Volume: theory against experiment

C4H8O2 (P-1). Calculations give 8.25 Å³/atom with r²SCAN+rVV10. In the lab it is 9.13 Å³/atom (150 K, diffraction).

FeSi-type OsSi. Calculations give 13.39 Å³/atom with PBEsol, 13.31 Å³/atom with HSE06 and 13.15 Å³/atom with LDA. In the lab it is 13.22 Å³/atom (diffraction).

Na5LuMo4O16 (I41/a). Calculations give 13.89 Å³/atom with r2SCAN. Experiment gives 14.04 Å³/atom (diffraction).

Ag2Pb3Bi7Cu3S16 (P21/m). Calculations give 23.64 Å³/atom with r2SCAN. Measurements give 23.32 Å³/atom (diffraction).

NaLiHSiB3O8 (P21/c). Calculations give 9.43 Å³/atom with LDA, 9.93 Å³/atom with PBEsol and 9.98 Å³/atom with HSE06. In the lab it is 9.90 Å³/atom (298 K, diffraction).

AgCuO2 (P21/c). Calculations give 11.23 Å³/atom with vdW-DF-cx, 11.38 Å³/atom with PBEsol and 11.57 Å³/atom with r2SCAN. Experiment gives 11.88 Å³/atom (diffraction).

wattersite Hg5CrO6. Calculations give 18.2 Å³/atom with r²SCAN+U. Experiment gives 17.91 Å³/atom (diffraction).

Na2C2O4 (P21/c). Calculations give 11.85 Å³/atom with PBEsol, 12.03 Å³/atom with HSE06 and 11.64 Å³/atom with r2SCAN. In the lab it is 11.71 Å³/atom (140 K, diffraction) and 11.92 Å³/atom (295 K, diffraction).